DFT results

We ran DFT-HSE06 on In5N2P2As (space group R3m, #160) ((0001) biaxial strain, ε = +2.4%) and found that its volume is 23 Å³ per atom.
When AlBN2 (space group P-4m2, #115) is calculated with PET-MAD-S 1.6 (machine-learned potential), the volume is 8 Å³ per atom.
We ran PET-OMat-S (machine-learned potential) on Rb3K3TeS2Se3 (space group R3) (-1.5% uniaxial strain along [1-100]) and found that its volume is 38 Å³ per atom.
We ran DFT-HSE06 on Au2Sc3Mg3 (space group P-62m, #189) and found that its volume is 22 Å³ per atom.
We ran DFT-HSE06 on PdTi2N (space group R3m, #160) and found that its volume is 13 Å³ per atom.
When beta-cristobalite SiO2 (space group I-42d, #122) is calculated with DFT-r2SCAN, the volume is 15 Å³ per atom. Experimentally, SiO2 (P3221) has a volume of 12.55 Å³/atom (diffraction).
When ordered ZnS0.25Se0.75 (space group P3m1, #156) ((0001) biaxial strain, ε = -1%) is calculated with DFT-r2SCAN, the volume is 22 Å³ per atom.
When NiIr5 (space group P4/mmm, #123) ((110) biaxial strain, ε = +2%) is calculated with DFT-PBEsol, the volume is 14 Å³ per atom.
We ran DFT-PBEsol on Sn2HgMgAs3P (space group P1, #1) and found that its volume is 27 Å³ per atom.
We ran r2SCAN+D4 on ordered Na0.8Cs0.2I (space group Immm, #71) and found that its volume is 39 Å³ per atom.
We ran DFT-PBEsol on GaAlZnSe2STe (space group P1, #1) and found that its volume is 24 Å³ per atom.
We ran MACE-MPA-0 (machine-learned potential) on ordered Ge0.8Sn0.2 (space group R3m, #160) and found that its volume is 26 Å³ per atom.
We ran DFT (LDA) on Zn2GeSiSb2As2 (space group C2, #5) and found that its volume is 24 Å³ per atom.
We ran SevenNet-l3i5 (machine-learned potential) on ZrTl2F6 (space group P-3m1, #164) ((0001) biaxial strain, ε = +1%) and found that its volume is 20 Å³ per atom.
When CuAg2SiTe4 (space group I-42m, #121) (uniaxially strained by +2% along [001]) is calculated with r2SCAN+SOC, the volume is 29 Å³ per atom.
We ran r2SCAN+D3(BJ)-ATM on Ru3Nb2 (space group I4/mmm, #139) and found that its volume is 16 Å³ per atom.